{"formula": "ZrVC2", "sg": "#12", "xc": "PET-OMat-S (machine-learned potential)", "VRH shear modulus G [GPa]": 143.4, "Hill-averaged Young's modulus [GPa]": 357.5, "ν (Hill average)": 0.246, "isotropic aggregate V_P [km s⁻¹]": 8.245, "isotropic aggregate V_S [km s⁻¹]": 4.785, "θ_D from elastic constants [K]": 710.5}
{"formula": "Hf2VC3", "sg": "#139", "xc": "PET-OMat-S (machine-learned potential)", "VRH shear modulus G [GPa]": 171.4, "Hill-averaged Young's modulus [GPa]": 415.7, "elastic stiffness c11 [GPa]": 463.9, "elastic stiffness c12 [GPa]": 151.8, "elastic stiffness c13 [GPa]": 104.3, "elastic stiffness c33 [GPa]": 518.9}
{"formula": "Mg3ZnSe4", "sg": "Cm", "xc": "SevenNet-l3i5 (machine-learned potential)", "VRH shear modulus G [GPa]": 17.34, "Hill-averaged Young's modulus [GPa]": 46.30, "ν (Hill average)": 0.335, "isotropic aggregate V_P [km s⁻¹]": 4.410, "isotropic aggregate V_S [km s⁻¹]": 2.197, "θ_D from elastic constants [K]": 247.0}
{"formula": "SrMgSe2", "sg": "#166", "xc": "PET-MAD-S 1.6 (machine-learned potential)", "VRH shear modulus G [GPa]": 31.77, "Hill-averaged Young's modulus [GPa]": 79.88, "elastic stiffness c11 [GPa]": 91.34, "elastic stiffness c12 [GPa]": 36.27, "elastic stiffness c13 [GPa]": 35.07, "elastic stiffness c33 [GPa]": 98.28}
{"formula": "HfNbN2", "sg": "#187", "xc": "PET-MAD-S 1.6 (machine-learned potential)", "VRH shear modulus G [GPa]": 181.2, "Hill-averaged Young's modulus [GPa]": 433.5, "elastic stiffness c11 [GPa]": 486.1, "elastic stiffness c12 [GPa]": 138.8, "elastic stiffness c13 [GPa]": 83.70, "elastic stiffness c33 [GPa]": 557.6}
{"formula": "ordered Sc0.8In0.1Ga0.1N", "sg": "#2", "xc": "MACE-MPA-0 (machine-learned potential)", "VRH shear modulus G [GPa]": 129.9, "Hill-averaged Young's modulus [GPa]": 317.1, "ν (Hill average)": 0.221, "isotropic aggregate V_P [km s⁻¹]": 8.543, "isotropic aggregate V_S [km s⁻¹]": 5.113, "θ_D from elastic constants [K]": 747.7}
{"formula": "CuInSn", "sg": "#8", "xc": "SevenNet-l3i5 (machine-learned potential)", "remark": "doubtful", "VRH shear modulus G [GPa]": 5.20, "Hill-averaged Young's modulus [GPa]": 15.10, "ν (Hill average)": 0.453, "isotropic aggregate V_P [km s⁻¹]": 2.881, "isotropic aggregate V_S [km s⁻¹]": 0.841, "θ_D from elastic constants [K]": 101.3}
{"formula": "ordered In0.4Ga0.2Al0.4Sb", "sg": "#160", "xc": "PET-MAD-S 1.6 (machine-learned potential)", "VRH shear modulus G [GPa]": 23.48, "Hill-averaged Young's modulus [GPa]": 60.24, "ν (Hill average)": 0.283, "H_V (empirical estimate) [GPa]": 3.545, "isotropic aggregate V_P [km s⁻¹]": 3.914, "isotropic aggregate V_S [km s⁻¹]": 2.153}
{"formula": "Nb3Mo3CuAl", "sg": "#146", "xc": "MACE-MPA-0 (machine-learned potential)", "VRH shear modulus G [GPa]": 85.61, "Hill-averaged Young's modulus [GPa]": 222.4, "elastic stiffness c11 [GPa]": 296.3, "elastic stiffness c12 [GPa]": 123.2, "elastic stiffness c13 [GPa]": 140.6, "elastic stiffness c33 [GPa]": 260.7}
{"formula": "ScGaO3", "sg": "#161", "xc": "PBEsol", "VRH shear modulus G [GPa]": 77.77, "Hill-averaged Young's modulus [GPa]": 205.0, "elastic stiffness c11 [GPa]": 329.0, "elastic stiffness c12 [GPa]": 171.7, "elastic stiffness c13 [GPa]": 116.2}
{"formula": "MgHg5S3Se3", "sg": "P3m1", "xc": "SevenNet-0 (machine-learned potential)", "VRH shear modulus G [GPa]": 11.49, "Hill-averaged Young's modulus [GPa]": 31.76, "elastic stiffness c11 [GPa]": 60.70, "elastic stiffness c12 [GPa]": 38.66, "elastic stiffness c13 [GPa]": 32.88, "elastic stiffness c33 [GPa]": 71.90}
{"formula": "ordered In0.5Ga0.375Al0.125N", "sg": "#81", "xc": "PET-MAD-S 1.6 (machine-learned potential)", "VRH shear modulus G [GPa]": 79.98, "Hill-averaged Young's modulus [GPa]": 206.4, "elastic stiffness c11 [GPa]": 226.8, "elastic stiffness c12 [GPa]": 131.9, "elastic stiffness c13 [GPa]": 134.1, "elastic stiffness c33 [GPa]": 222.9}
{"formula": "ordered Sc0.5Ga0.5N", "sg": "#123", "xc": "PBEsol", "VRH shear modulus G [GPa]": 142.7, "Hill-averaged Young's modulus [GPa]": 348.8, "elastic stiffness c11 [GPa]": 432.1, "elastic stiffness c12 [GPa]": 70.57, "elastic stiffness c13 [GPa]": 133.3, "elastic stiffness c33 [GPa]": 343.4}
{"formula": "IrCoNi2Si4", "sg": "Pm", "xc": "PET-OMat-S (machine-learned potential)", "VRH shear modulus G [GPa]": 73.56, "Hill-averaged Young's modulus [GPa]": 194.1}
{"formula": "Ba2SnS4", "sg": "#40", "xc": "PET-MAD-S 1.6 (machine-learned potential)", "VRH shear modulus G [GPa]": 15.33, "Hill-averaged Young's modulus [GPa]": 39.50, "ν (Hill average)": 0.288, "isotropic aggregate V_P [km s⁻¹]": 3.580, "isotropic aggregate V_S [km s⁻¹]": 1.953, "θ_D from elastic constants [K]": 206.9}
{"formula": "zinc-blende Si0.5Ge0.5", "xc": "GFN1-xTB (tight binding)", "VRH shear modulus G [GPa]": 39.26, "Hill-averaged Young's modulus [GPa]": 100.6, "elastic stiffness c11 [GPa]": 114.6, "elastic stiffness c12 [GPa]": 57.28, "elastic stiffness c44 [GPa]": 48.46}
{"formula": "wurtzite ZnS", "sg": "P63mc", "xc": "LDA", "VRH shear modulus G [GPa]": 36.71, "Hill-averaged Young's modulus [GPa]": 96.48, "elastic stiffness c11 [GPa]": 137.8, "elastic stiffness c12 [GPa]": 65.88, "elastic stiffness c13 [GPa]": 51.72, "measured": "shear modulus = 33.3 GPa (single crystal), Young's modulus = 87.3 GPa (single crystal), C11 = 124 GPa (single crystal, ultrasonic), C12 = 60 GPa (single crystal, ultrasonic), C13 = 50.9 GPa"}
{"formula": "ordered Mg0.5Zn0.5Sc2O4", "sg": "#216", "xc": "SevenNet-l3i5 (machine-learned potential)", "VRH shear modulus G [GPa]": 67.78, "Hill-averaged Young's modulus [GPa]": 175.3, "elastic stiffness c11 [GPa]": 209.7, "elastic stiffness c12 [GPa]": 106.6, "elastic stiffness c44 [GPa]": 81.41, "ν (Hill average)": 0.293}
{"formula": "HfPtS4", "sg": "P3m1", "case": "on the lattice of HfSnS4", "xc": "r²SCAN+D3(BJ)", "VRH shear modulus G [GPa]": 20.47, "Hill-averaged Young's modulus [GPa]": 48.30, "elastic stiffness c11 [GPa]": 147.7, "elastic stiffness c12 [GPa]": 28.21, "elastic stiffness c13 [GPa]": 1.57}
{"formula": "FePd", "sg": "P63/mmc", "xc": "MACE-MPA-0 (machine-learned potential)", "VRH shear modulus G [GPa]": 62.66, "Hill-averaged Young's modulus [GPa]": 166.8, "elastic stiffness c11 [GPa]": 253.0, "elastic stiffness c12 [GPa]": 142.6, "elastic stiffness c13 [GPa]": 93.56, "elastic stiffness c33 [GPa]": 316.2}
{"formula": "Mn3Fe4Ni", "sg": "C2/m", "xc": "MEAM (force field)", "VRH shear modulus G [GPa]": 67.82, "Hill-averaged Young's modulus [GPa]": 178.3}
{"formula": "ordered InP0.5As0.5", "sg": "#156", "xc": "GFN1-xTB (tight binding)", "VRH shear modulus G [GPa]": 18.36, "Hill-averaged Young's modulus [GPa]": 49.97, "elastic stiffness c11 [GPa]": 88.24, "elastic stiffness c12 [GPa]": 47.83, "elastic stiffness c13 [GPa]": 42.61, "elastic stiffness c33 [GPa]": 96.93}
{"formula": "zinc-blende InP", "sg": "#216", "xc": "PET-OMAD-S (machine-learned potential)", "VRH shear modulus G [GPa]": 31.61, "Hill-averaged Young's modulus [GPa]": 81.32, "relative energy vs. the wurtzite polymorph [meV/atom]": -3.19, "measured": "shear modulus = 33 GPa, Young's modulus = 92 GPa (zincblende, single crystal, 300 K, any direction within (111) plane, derived from measured elastic constants, ultrasound velocity)"}
{"formula": "Rb2SeBr6", "sg": "#225", "xc": "r²SCAN", "VRH shear modulus G [GPa]": 7.59, "Hill-averaged Young's modulus [GPa]": 19.25, "elastic stiffness c11 [GPa]": 21.07, "elastic stiffness c12 [GPa]": 10.24, "elastic stiffness c44 [GPa]": 9.51}
{"formula": "Cd5Zn2SSe6", "sg": "R3m", "xc": "Stillinger-Weber (force field)", "VRH shear modulus G [GPa]": 31.49, "Hill-averaged Young's modulus [GPa]": 80.07, "elastic stiffness c11 [GPa]": 109.3, "elastic stiffness c12 [GPa]": 38.97, "elastic stiffness c13 [GPa]": 32.59, "elastic stiffness c33 [GPa]": 99.77}
{"formula": "FeCuSbAs", "sg": "#156", "xc": "PET-OMat-S (machine-learned potential)", "VRH shear modulus G [GPa]": 27.77, "Hill-averaged Young's modulus [GPa]": 75.59, "elastic stiffness c11 [GPa]": 132.7, "elastic stiffness c12 [GPa]": 69.65, "elastic stiffness c13 [GPa]": 63.41, "elastic stiffness c33 [GPa]": 159.1}
{"formula": "ThSbSe", "sg": "#129", "xc": "SevenNet-0 (machine-learned potential)", "VRH shear modulus G [GPa]": 22.12, "Hill-averaged Young's modulus [GPa]": 60.22, "elastic stiffness c11 [GPa]": 98.48, "elastic stiffness c12 [GPa]": 79.00, "elastic stiffness c13 [GPa]": 47.42, "elastic stiffness c33 [GPa]": 107.2}
{"formula": "Cr3PO7", "sg": "#160", "xc": "MACE-MPA-0 (machine-learned potential)", "VRH shear modulus G [GPa]": 31.02, "Hill-averaged Young's modulus [GPa]": 86.70, "elastic stiffness c11 [GPa]": 155.7, "elastic stiffness c12 [GPa]": 124.0, "elastic stiffness c13 [GPa]": 124.2, "elastic stiffness c33 [GPa]": 240.9}
{"formula": "MgZnO2", "sg": "Pmn21", "xc": "PBE", "VRH shear modulus G [GPa]": 44.63, "Hill-averaged Young's modulus [GPa]": 119.3}
{"formula": "AuInCr4Se8", "sg": "#216", "xc": "MACE-MPA-0 (machine-learned potential)", "VRH shear modulus G [GPa]": 18.02, "Hill-averaged Young's modulus [GPa]": 49.52, "elastic stiffness c11 [GPa]": 80.43, "elastic stiffness c12 [GPa]": 57.73, "elastic stiffness c44 [GPa]": 24.58}
{"formula": "TiCuNi2", "sg": "R3m", "xc": "PET-OMat-S (machine-learned potential)", "VRH shear modulus G [GPa]": 40.17, "Hill-averaged Young's modulus [GPa]": 110.6, "elastic stiffness c11 [GPa]": 220.0, "elastic stiffness c12 [GPa]": 110.8, "elastic stiffness c13 [GPa]": 101.4, "elastic stiffness c33 [GPa]": 289.0}
{"formula": "CaMgS2", "sg": "#74", "xc": "PET-MAD-S 1.6 (machine-learned potential)", "VRH shear modulus G [GPa]": 45.09, "Hill-averaged Young's modulus [GPa]": 111.0, "max. Γ phonon freq. (computed cell) [cm-1]": 322.9, "ΔE relative to the R-3m configuration [meV/atom]": 26.91, "ν (Hill average)": 0.231, "isotropic aggregate V_P [km s⁻¹]": 7.026}